First-principles data

- zinc hexathiohypodiphosphate [C2/m, monoclinic]: DFT-r2SCAN unit cell dimension a 5.972 Å, unit-cell parameter b 10.347 Å, c lattice constant 7.011 Å, ∠(a, c) 106.36 deg [measured: a = 5.958, b = 10.325, c = 6.765 Å (monoclinic layered, single crystal, single-crystal XRD, on the paper's own axes)]
- fluorite-type strontium dichloride [Fm-3m, cubic]: r2SCAN+D4 formation enthalpy -2.91 eV/atom [measured: formation enthalpy -828.4 kJ/mol (298 K)]
- silver orthomolybdate [Fd-3m, cubic]: PBEsol, harmonic, on the crystal relaxed again in that highest zone-center phonon frequency with LO-TO splitting 838 cm-1
- CrCl3 [C2/m]: r2SCAN+D3 (remark: D3 may have made this false) spin magnetic moment of Cr 2.70 Bohr magnetons [measured: CrCl3 (R-3): ordered moment 2.86 μB (for Cr, at 5.5 K, by neutron diffraction, on a single crystal)]
- xenotime YPO4 [I41/amd]: DFT-PBE (remark: without LO-TO splitting) top zone-centre optical mode 1010 cm-1 [measured: highest zone-centre phonon 1058 cm⁻¹ (Raman)]
- Ba2YGaTe5 [Cmc21]: HSEsol theoretical E_gap 1.03 eV [measured: band gap 1.08 eV (powder, diffuse reflectance)]
- antimony arsenide [R3m, rhombohedral]: DFT (LDA) average volume per atom 24.5 Å3/atom [measured: SbAs (R-3m): volume 25.35 Å³/atom (diffraction)]
- Yb₂CdS₄ (ytterbium cadmium sulfide) [Fd-3m, cubic]: AM05 net magnetic moment μ 0.16 Bohr magnetons per atom
- In2 O16 Rb2 Te6 [P-1, triclinic]: RPBE formation enthalpy -1.13 eV/atom
- hcp Co [P63/mmc]: revPBE+D3 unit cell dimension a 2.463 Å, c lattice constant 3.981 Å [measured: a = 2.507, c = 4.072 Å (hcp, 298 K)]
- dicalcium cuprate [Immm, orthorhombic]: optB86b-vdW rigidity modulus μ of the isotropic aggregate 67.5 GPa, polycrystalline elastic modulus E 171 GPa, effective isotropic Poisson ratio 0.264, C11 185 GPa, C12 35.7 GPa, C13 48.4 GPa
- tetragonal trizinc diphosphide: DFT (LDA) theoretical smallest direct gap 0.20 eV [measured: band gap 1.5 eV (300 K, direct)]